Simulation summary

Within GGA-PBEsol, orthorhombic ScBa2TaO6 [Pmm2, orthorhombic] (remark: doubtful) is found to have an effective mass of electrons of 0.47 m_e.

Within MACE-MPA-0 (machine-learned potential), MnSnTe3 [R3] (remark: doubtful: it relaxed to a cell whose proportions differ from the given one's by over 8%) is found to have a minimum optical phonon frequency ω_min at the Γ point (imaginary modes negative) of 35.28 cm⁻¹.

monoclinic WO3 [P21/c, monoclinic] (+3% biaxial strain parallel to (001)) was studied in GGA-PBE, where its largest O–ligand distance in the first coordination shell equals 2.111 angstrom and its out-of-plane strain normal to (001) equals -4.104 %.

Within SevenNet-l3i5 (machine-learned potential), rhombohedral TiInO3 [R3c, rhombohedral] is found to have a stiffness matrix element C44 of 39.94 GPa.

monoclinic Ca2Mg4AsBi3 [Cm, monoclinic] was studied in GGA-PBE, where its calculated band-gap energy equals 0.5 eV.

Within r²SCAN, monoclinic NbWGeSi3 [Cm, monoclinic] (at 8 GPa) is found to have a density of electronic states g(E) within roughly 0.2 eV on either side of the Fermi level of 0.234 states/eV per atom.

Within PET-OMat-S+D3(BJ) (machine-learned potential), corundum-type In2O3 [R-3c] is found to have a volume of 13 A^3/atom. In experiments on it, the volume is 12.61 Å³/atom (diffraction).

trigonal Zn2NiO3 [P-3m1, trigonal] (-3% biaxial strain parallel to (0001), zero out-of-plane strain) was studied in GGA-PBE, where its mean NN distance equals 2.097 angstrom, its shortest Zn nearest-neighbour distance equals 2.111 angstrom and its largest Zn–ligand distance in the first coordination shell equals 2.115 angstrom.

Sc3InN4 [P4/mmm] was studied in PET-MAD-S 1.6 (machine-learned potential), where its volume equals 12 A^3/atom.

trigonal SiGe [P3m1, trigonal] was studied in Tersoff (force field) (remark: without LO-TO splitting), where its highest optical phonon frequency at Γ equals 506 cm⁻¹. Experiment gives Si0.5Ge0.5 (diamond-type random alloy, Fd-3m) a highest zone-centre phonon of 490 cm⁻¹ (film, 300 K, Raman scattering).

Within r²SCAN, hexagonal TiSi3O8 [P-6m2, hexagonal] (P-6m2 configuration, 50% heteroatomic pairs) (remark: doubtful: it includes the strain energy of another functional's geometry) is found to have an E_f of -3.0 eV atom⁻¹.

Within PW91, tetragonal Pb2SbCl [P4/mmm, tetragonal] is found to have a density of electronic states g(E) within roughly 0.2 eV on either side of the Fermi level of 0.270 states/eV per atom.

tetragonal Mn3S2Se [I-4m2, tetragonal] (FM ordering) was studied in revPBE, where its maximum site-projected spin moment equals 4.757 μ_B.

Within GGA-PBE, rhombohedral HfNb3O8 [R-3m, rhombohedral] is found to have a density of electronic states g(E) within roughly 0.4 eV on either side of the Fermi level of 0.564 states/eV per atom.

tetragonal WTiO4 [I-4m2, tetragonal] (+2% biaxial strain parallel to (001), zero out-of-plane strain) was studied in PET-MAD-S 1.6 (machine-learned potential), where its strain energy per atom equals 16.46 meV per atom and its average of the two in-plane principal stresses (tension taken as positive) equals 11.20 GPa.

rhombohedral MgGeN2 [R3m, rhombohedral] was studied in PW91, where its volume equals 13 A^3/atom.

Within GGA-PBE, CuAu-I ordered InGaAs2 [P-4m2, tetragonal] (-0.75% biaxial strain parallel to (001)) is found to have a minimum optical phonon frequency ω_min at the Γ point (imaginary modes negative) of 58.00 cm⁻¹.

monoclinic Al4PAs2Sb [Pm, monoclinic] (-2.25% biaxial strain parallel to (010)) was studied in GW (G0W0 from PBEsol), where its calculated lowest direct band-gap energy E_dir equals 1.436 eV.

Within PET-OMAD-S (machine-learned potential), tetragonal SbAl2NP2 [I-4m2, tetragonal] is found to have a stiffness matrix element C11 of 124.3 GPa, a stiffness matrix element C12 of 49.91 GPa, a stiffness matrix element C13 of 79.75 GPa, a stiffness matrix element C33 of 120.7 GPa and a stiffness matrix element C44 of -219.4 GPa.

Within GFN1-xTB (tight binding), monoclinic In4Ga3AlN8 [Pm, monoclinic] is found to have a minimum optical phonon frequency ω_min at the Γ point (imaginary modes negative) of 62.99 cm⁻¹.

Within GGA-PBE, orthorhombic W3VSi5 [Imm2, orthorhombic] is found to have a density of electronic states g(E) within roughly 0.2 eV on either side of the Fermi level of 0.479 states/eV per atom, an electron spin polarization in an energy window around EF of 44.81 % and a maximum site-projected spin moment of 0.834 μ_B.

trigonal TiSiC2 [P3m1, trigonal] (at 9 GPa) was studied in GGA-PBE, where its effective mass of electrons equals 0.91 m_e.

Within GGA-PBE, an atomically thin sheet of Bi2OS2 is found to have an EA of 4.2 eV.

Within rSCAN, tetragonal RbGaCuAs2 [P-4m2, tetragonal] (at 6 GPa) (remark: doubtful) is found to have a density of electronic states g(E) within roughly 0.2 eV on either side of the Fermi level of 0.183 states/eV per atom.

rhombohedral GdTlSeTe [R3m, rhombohedral] was studied in GGA-PBE, where its volume equals 33 A^3/atom.

hexagonal Ba3Rh2CrO9 [P63/mmc, hexagonal] was studied in PBE+U, where its magnetic moment equals 0.0 Bohr magnetons per atom.

Within GGA-PBEsol, tetragonal Tl2TaNbO6 [P4/mmm, tetragonal] is found to have a unit cell dimension a of 4.035 angstrom, a unit-cell edge length c of 8.071 angstrom, a density of 9.838 g/cc, a mean NN distance of 2.183 angstrom, a shortest O nearest-neighbour distance of 2.016 angstrom and a largest O–ligand distance in the first coordination shell of 2.019 angstrom.

Within HSE06, monoclinic LiAsBr4 [C2/m, monoclinic] is found to have a calculated lowest direct band-gap energy E_dir of 2.933 eV.

Mg2GeCoO4 [R3m] was studied in SevenNet-l3i5 (machine-learned potential), where its volume equals 10 A^3/atom.

A sheet of HfSeTe (on the lattice of MoSeTe) was studied in HSE03 (remark: doubtful: this k-mesh is coarse for a metal), where its workfunction equals 4.6 eV.

An atomically thin sheet of Sb2Te3 (biaxial in-plane strain ε = +0.5%) was studied in PET-MAD-S 1.6 (machine-learned potential), where its minimum optical phonon frequency ω_min at the Γ point (imaginary modes negative) equals 46.40 cm⁻¹.

tetragonal Ba2SrSn3O9 [P4/mmm, tetragonal] was studied in r²SCAN, where its volume equals 14 A^3/atom.